Computed values

Ba6MgAg in No. 139
functional: r2SCAN+SOC
volume: 51.8 Å³/atom

CoFeAl in I4mm
functional: MACE-MPA-0 (machine-learned potential)
volume: 12.0 Å³/atom

C6H5BrN2 in P-1
functional: HSE06+D3
volume: 12.5 Å³/atom

Mn2Co2PtNi3 in No. 12
functional: PET-OMat-S (machine-learned potential)
remark: not the ground state
volume: 12.1 Å³/atom

Cu2TiTe3 in No. 11
functional: rev-vdW-DF2
volume: 24.0 Å³/atom
experiment: Cu2TiTe3 (C2/m): volume = 23.34 Å³/atom (diffraction)

TaVSi6C8 in Pm, +1.5% uniaxial strain along [100]
functional: GGA-PBEsol
volume: 11.1 Å³/atom

InAl4AsPSb3 in No. 1, P1 order with 60% unlike pairs
functional: MS1
volume: 27.2 Å³/atom

As3Se3O in No. 176
functional: r²SCAN
volume: 22.3 Å³/atom

CH6F6N3As in R-3m, at 4.5 GPa
functional: r2SCAN+D3(BJ)
volume: 8.1 Å³/atom

ZrAuGa in No. 187
functional: LDA
volume: 17.7 Å³/atom

Bi4SSeTe4 in No. 160, +2% uniaxial strain along [11-20]
functional: rev-vdW-DF2
volume: 32.3 Å³/atom

tetradymite-type Bi2Se2Te, +1.5% biaxial strain in the (11-20) plane
functional: GFN1-xTB (tight binding)
volume: 27.8 Å³/atom
experiment: unstrained Bi2Se2Te (R-3m): volume = 29.43 Å³/atom (diffraction)